With DFT-PBEsol, we obtain for Ba2RuTaO6 [P4/mmm] (+3.6% biaxial strain in the (001) plane, other dimensions held) a density of states within about 0.2 eV of the Fermi energy of 0.304 states/eV per atom, a degree of spin polarisation around EF of -39.56 %, a largest local magnetic moment (spin contribution) of 0.946 μ_B, a strain energy Es of 41.94 meV atom⁻¹ and an average in-plane normal stress (+ tensile, − compressive) of 13.14 GPa.

When CsMnP (P4/nmm) is measured, the ordered moment is 3.55 μB (powder, for Mn, 5 K, neutron diffraction). With DFT-PBE, we obtain for CsMnP [P4/nmm] (spins alternating (110) planes) a density of states within about 0.4 eV of the Fermi energy of 0.413 states/eV per atom and a largest local magnetic moment (spin contribution) of 3.767 μ_B.

With DFT (LDA), we obtain for a sheet of GeSnSe4 (+0.8% biaxial strain in its plane) an avg. NN distance rNN of 2.577 Å, a thickness d from the bottommost to the topmost atom of 3.083 Å, a shortest bond length from Sn to its first coordination sphere of 2.671 Å and a largest Sn–ligand distance in the first coordination shell of 2.680 Å.

With DFT-PBEsol, we obtain for TlW6O18 [P6mm] a computed band-gap energy of 0.00 eV.

Calculations on monoclinic ordered Ta0.5Nb0.5Mo [C2/m] with BLYP (remark: doubtful: it includes the strain energy of another functional's geometry) yield an enthalpy of formation of -0.04 eV atom⁻¹.

Calculations on tetragonal Nb2Pt3Co3 [P-4m2] with MACE-MPA-0 (machine-learned potential) (remark: without LO-TO splitting) yield a highest optical phonon frequency at Γ of 221 cm-1.

Calculations on Sr2Ni7F18 [P-1] with DFT-r2SCAN yield a net magnetization of 0.07 μ_B/atom.

With DFT-PBE, we obtain for orthorhombic Au4In7Bi [Amm2] ((100) biaxial strain, ε = +2.4%) a largest In–ligand distance in the first coordination shell of 3.508 Å and an out-of-plane strain ε⊥ for the (100) orientation of -2.575 %.

With LAK, we obtain for C16 Zr2Ni [I4/mcm] a density of states within about 0.2 eV of the Fermi energy of 0.908 states/eV per atom.

With DFT (LDA), we obtain for InBPAs [R3m] an incompressibility of 87 GPa.

Calculations on an isolated sheet of TaS2 (biaxially strained in plane by +2%) with DFT-PBE yield a lowest optical phonon frequency at Γ (imaginary shown as negative) of 201.9 cm-1.

With PET-OMat-S (machine-learned potential), we obtain for rhombohedral CoCuAl2 [R3m] a volume of 13.3 Å³ per atom.

Calculations on tetragonal CoFePtNi9 [P4mm] with MACE-MPA-0 (machine-learned potential) (remark: without LO-TO splitting) yield a highest optical phonon frequency at Γ of 256 cm-1.

Calculations on ZrNbN2 [P-6m2] with DFT-r2SCAN yield a density of states within about 0.2 eV of the Fermi energy of 0.382 states/eV per atom and a mean Fermi velocity ⟨vF⟩ of 4.225 10⁵ m/s.

With MACE-MPA-0 (machine-learned potential), we obtain for orthorhombic WFeCo2P2 [Pmc21] ((001) biaxial strain, ε = -3%) a strain energy Es of 25.04 meV atom⁻¹ and an average in-plane normal stress (+ tensile, − compressive) of -12.14 GPa.

Calculations on orthorhombic Sr3HfSn2O9 [Cmmm] with DFT-PBEsol (remark: doubtful) yield a reciprocal of the direction-averaged inverse hole effective mass of 1.093 mₑ.

With DFT-PBEsol, we obtain for trigonal ordered Ga0.5Al0.5Sb [P3m1] an arithmetic mean of the Voigt and Reuss shear moduli of 29.33 GPa, a modulus of elasticity (Hill average) of 74.18 GPa, an elastic tensor component C11 of 95.72 GPa, an elastic tensor component C12 of 35.02 GPa and an elastic tensor component C13 of 24.77 GPa.

Calculations on orthorhombic ReMoO6 [Pmm2] (under uniaxial strain of -1.5% in the [010] direction) with DFT-PBE yield a density of states within about 0.2 eV of the Fermi energy of 0.149 states/eV per atom.

Calculations on tetragonal MnFe2Sn [P4/mmm] with DFT-PBEsol yield an enthalpy of formation of 0.09 eV atom⁻¹.

Experimentally, unstrained TaN (ε, hexagonal B35) has a band gap of 0 eV (a metal, no gap). Calculations on WC-type TaN ((0001) biaxial strain, ε = +3%) with DFT-PBE yield a computed band-gap energy of 0.00 eV.

Calculations on rhombohedral LaYGa2O6 [R32] (uniaxial ε_[0001] = +2%, ε⊥ = 0) with PET-OMat-S (machine-learned potential) yield a strain energy Es of 3.748 meV atom⁻¹ and a uniaxial stress σ (positive in tension) of 4.985 GPa.

Calculations on a sheet of Mg2SnBr6 (+1.6% biaxial strain in its plane) with r2SCAN+rVV10 yield an E_vac − E_VBM of 6.54 eV.

Calculations on orthorhombic SnTiO2S [Pmm2] with DFT (LDA) (remark: doubtful) yield a lattice parameter c of 4.046 Å.

Calculations on rhombohedral TiPd4AuZn2 [R-3m] with PET-MAD-S 1.6 (machine-learned potential) yield a volume of 15.1 Å³ per atom.